Computed values

Q: What does r²SCAN give for Heusler Co2MnSi in #225?
A: The local spin moment on Mn is 3.09 μB.
Measurements on it find an ordered moment of 3.57 μB (Heusler, for Mn).

Task: estimate the PBE result for Pb2MnO4 in P-421c.
Answer: local spin moment on Mn 2.35 μB

Task: estimate the optB86b-vdW result for Cu2MnAl Heusler alloy in Fm-3m.
Answer: local spin moment on Mn 3.32 μB
In experiments on Cu2MnAl (Fm-3m), the ordered moment is 3.7 μB (for Mn, 77 K, neutron diffraction).

Q: What does r²SCANh give for chalcopyrite MnGeP2?
A: The local spin moment on Mn is 4.12 μB.

Q: What does optB86b-vdW give for LuMnO3 in #185?
A: The local spin moment on Mn is 3.04 μB.
In experiments on it, the ordered moment is 3.7 μB (hexagonal YMnO3 type, for Mn, neutron diffraction).

Task: estimate the LDA result for alpha-MnAs in #194.
Answer: local spin moment on Mn 1.73 μB and local spin moment on As 0.00 μB
Experiment gives it an ordered moment of 3.3 μB (for Mn, 4 K, neutron diffraction) and an ordered moment of 0.23 μB (NiAs type, for As, antiparallel to Mn moment, ferromagnetic state, neutron diffraction).

Q: What does optB88-vdW give for MnB4 in #14?
A: The local spin moment on Mn is 0.00 μB.

Task: estimate the BEEF-vdW result for spinel MnV2O4.
Answer: local spin moment on Mn 3.83 μB and local spin moment on V 1.46 μB
When it is measured, the ordered moment is 4.2 μB (for Mn, roughly, at 5 K, by neutron diffraction, on a powder) and the ordered moment is 1.3 μB (for V, roughly, at 5 K, by neutron diffraction, on a powder).